{"compound": "B2 YZn", "space_group": "Pm-3m, no. 221", "method": "PBEsol", "a [Å]": 3.519, "calculated density [g/cm^3]": 5.881, "mean NN distance [Å]": 3.047, "measured": "a = 3.577 Å (CsCl type, 298 K)"}
{"compound": "hexagonal ordered W0.5Mo0.5Te2", "space_group": "P-6m2, no. 187", "system": "-2.25% biaxial strain parallel to (0001)", "method": "GLLB-SC", "theoretical E_gap [eV]": 0.97}
{"compound": "tetragonal RbScCuN2", "space_group": "P-4m2, no. 115", "system": "sheared by +5.4% between the [100] and [001] axes", "method": "PW91", "density of states N(E) averaged over approximately EF ± 0.2 eV [states/eV per atom]": 0.698, "largest single-site spin moment (m_max) [μB]": 0.000}
{"compound": "orthorhombic V3WO8", "space_group": "Cmmm, no. 65", "method": "LAK", "remark": "doubtful: it includes the strain energy of another functional's geometry", "enthalpy of formation [eV/atom]": -2.68}
{"compound": "PbF2", "space_group": "Fm-3m", "system": "-3% biaxial strain in the (111) plane", "method": "PBEsol", "total energy per atom referenced to zero strain [meV/atom]": 9.926, "mean in-plane stress σ∥ (positive = tensile) [GPa]": -3.134}
{"compound": "orthorhombic Mg3ZnS3Se", "space_group": "Pmm2, no. 25", "system": "(001) biaxial strain, ε∥ = -3%, ε⊥ = 0", "method": "PBEsol", "remark": "without LO-TO splitting", "maximum zone-center phonon frequency (no LO-TO splitting) [cm⁻¹]": 388}
{"compound": "cubic TiPtSi", "space_group": "F-43m, no. 216", "method": "r²SCAN", "arithmetic mean of the Voigt and Reuss shear moduli [GPa]": 77.51, "E_Hill [GPa]": 203.3, "single-crystal elastic constant C11 [GPa]": 250.3, "single-crystal elastic constant C12 [GPa]": 144.1, "single-crystal elastic constant C44 [GPa]": 99.83}
{"compound": "C14 HfFe2", "system": "at a pressure of 15 GPa", "method": "PBE", "a [Å]": 4.800, "lattice parameter c [Å]": 7.838, "calculated density [g/cm^3]": 12.32, "mean NN distance [Å]": 2.528, "shortest Fe–X distance (X in the first shell) [Å]": 2.379, "maximum distance from Fe to its first-shell neighbors [Å]": 2.421, "measured": "HfFe2 (MgZn2 type (C14), P63/mmc) at ambient pressure: a = 4.978, c = 8.137 Å"}
{"compound": "orthorhombic VSnS4", "space_group": "Cmmm, no. 65", "system": "at a pressure of 1.5 GPa", "method": "SevenNet-0 (machine-learned potential)", "atomic volume [Å³/atom]": 20.7}
{"compound": "rhombohedral MgInAlO4", "space_group": "R3m, no. 160", "system": "at a pressure of 4.5 GPa", "method": "MACE-MPA-0 (machine-learned potential)", "atomic volume [Å³/atom]": 11.2}
{"compound": "hexagonal BP (boron monophosphide)", "space_group": "P-6m2, no. 187", "system": "-2% biaxial strain parallel to (0001)", "method": "LDA", "theoretical minimum direct band gap [eV]": 0.604, "measured": "BP (F-43m): smallest direct gap = 4.25 eV (film, photo- and electroreflectance)"}
{"compound": "SnSiC2", "space_group": "P3m1", "method": "RPBE", "theoretical E_gap [eV]": 1.14}
{"compound": "trigonal PdAuSn2", "space_group": "P-3m1, no. 164", "system": "under uniaxial strain of -1% in the [0001] direction", "method": "CHGNet 0.3.0 (machine-learned potential)", "atomic volume [Å³/atom]": 22.1}
{"compound": "orthorhombic In3Al3P3Sb2As", "space_group": "Aem2, no. 39", "method": "PBE+D4", "remark": "doubtful: it includes the strain energy of another functional's geometry", "enthalpy of formation [eV/atom]": -0.24}
{"compound": "Ba2ZrTiO6", "space_group": "Fm-3m", "system": "+0.5% uniaxial strain along [110]", "method": "rigid-ion Morse (force field)", "remark": "without LO-TO splitting", "maximum zone-center phonon frequency (no LO-TO splitting) [cm⁻¹]": 853}
{"compound": "orthorhombic In4SbBi3", "space_group": "Amm2, no. 38", "system": "under uniaxial strain of +0.8% in the [010] direction", "method": "PBE", "density of states N(E) averaged over approximately EF ± 0.2 eV [states/eV per atom]": 0.293}
{"compound": "TaSi4C5", "space_group": "Imm2", "method": "PET-MAD-S 1.6 (machine-learned potential)", "arithmetic mean of the Voigt and Reuss shear moduli [GPa]": 126.3, "E_Hill [GPa]": 315.1}
{"compound": "orthorhombic Sc2InY2N5", "space_group": "Immm, no. 71", "method": "PBE", "theoretical minimum direct band gap [eV]": 0.753}
{"compound": "tetragonal lanthanum oxide fluoride", "method": "PBEsol", "lowest optical phonon frequency at Γ (imaginary shown as negative) [cm⁻¹]": 125.5, "direction-averaged optical dielectric constant": 3.642, "polarization-averaged long-wavelength refractive index": 1.908, "birefringence (ne − no)": -0.114}
{"compound": "cubic PbTiO3", "space_group": "Pm-3m", "method": "r²SCAN", "theoretical E_gap [eV]": 1.96}
{"compound": "orthorhombic ordered Mg0.5Zn0.5O", "space_group": "Cmmm, no. 65", "system": "-1.6% biaxial strain parallel to (001)", "method": "PBE+D3", "theoretical E_gap [eV]": 2.00, "measured": "Mg0.5Zn0.5O (alloy): band gap = 4.5 eV (film, metastable solid solution)"}
{"compound": "2H-carborundum", "method": "GW (G0W0 from PBE)", "theoretical E_gap [eV]": 3.13, "measured": "band gap = 3.2 eV (2H)"}
{"compound": "In2PAs", "space_group": "R3m", "system": "+2.4% biaxial strain in the (11-20) plane, other dimensions held", "method": "PBE", "mean NN distance [Å]": 2.648, "shortest In–X distance (X in the first shell) [Å]": 2.633, "maximum distance from In to its first-shell neighbors [Å]": 2.730}
{"compound": "L10 NiFe", "space_group": "P4/mmm, no. 123", "system": "under uniaxial strain of +0.5% in the [100] direction", "method": "SevenNet-0 (machine-learned potential)", "atomic volume [Å³/atom]": 11.3, "measured": "unstrained NiFe (P4/mmm): volume = 11.49 Å³/atom (diffraction)"}